Calculated properties

Crystal & Space group & Case & measured & Method & Volume [Å³ per atom] \\
\hline
SrPbGe2O6 & Fm-3m & - & - & r2SCAN & 11.2 \\
delafossite CuAlO2 & R-3m, no. 166 & uniaxially strained by +1% along [0001] & unstrained CuAlO2 (R-3m): volume = 10.04 Å³/atom (diffraction) & LDA & 9.7 \\
crystalline borazine (BNH2) & - & pressurized to 0.5 GPa & BNH2 (P43212) at ambient pressure: volume = 10.14 Å³/atom (diffraction) & HSE06+D3(BJ) & 9.0 \\
27H-SiC & - & biaxially strained by -0.5% in the (0001) plane & unstrained SiC (51-layer polytype, R3m): volume = 10.34 Å³/atom (diffraction) & r2SCAN+D3(BJ)-ATM & 10.2 \\
Ba2OHI & P-1 & P-1 order with 57% unlike pairs & - & MACE-MPA-0 (machine-learned potential) & 30.5 \\
AlB2N3 & C2/m, no. 12 & pressurized to 1.5 GPa & - & vdW-DF & 10.5 \\
MgCdPbHgSe4 & I-4, no. 82 & pressurized to 3 GPa & - & vdW-DF2 & 31.7 \\
Ba2Sc2O5 & C2/m, no. 12 & - & - & PBEsol & 16.2 \\